Computed values

## Ga5SbP4 (No. 44)
hybrid DFT (HSE06) results
volume per atom: 21.9 Å³ per atom

## manganese iron oxide (MnFeO4) (No. 65)
DFT (r2SCAN) results
volume per atom: 9.0 Å³ per atom

## intermetallic LaPb2Sn2 (No. 12)
r2SCAN+rVV10 results
volume per atom: 28.8 Å³ per atom

## Na2Ca2LuSbF12 (No. 143), NM calculation
DFT (r2SCAN) results
volume per atom: 12.2 Å³ per atom

## cesium titanium arsenide (Cs2TiAs2) (No. 72)
r2SCAN+rVV10 results
volume per atom: 36.7 Å³ per atom

## BaBi (Pm-3m)
r2SCAN+rVV10 results
volume per atom: 39.2 Å³ per atom

## Yb7Au3 (P63mc)
DFT (r2SCAN) results
volume per atom: 28.4 Å³ per atom
experiment: volume = 30.34 Å³/atom (diffraction)

## intermetallic Ba4Pt (No. 229)
DFT (r2SCAN) results
volume per atom: 45.5 Å³ per atom

## intermetallic PtBe (No. 221)
r2SCAN+rVV10 results
volume per atom: 11.2 Å³ per atom

## intermetallic Li4BaZn4 (No. 164)
DFT-PBEsol results
volume per atom: 18.6 Å³ per atom

## thallium bismuth arsenide (Tl3BiAs2) (No. 156)
DFT (r2SCAN) results
volume per atom: 28.9 Å³ per atom

## Lu5Hg2N5 (I4/mmm)
r2SCAN+rVV10 results
volume per atom: 15.9 Å³ per atom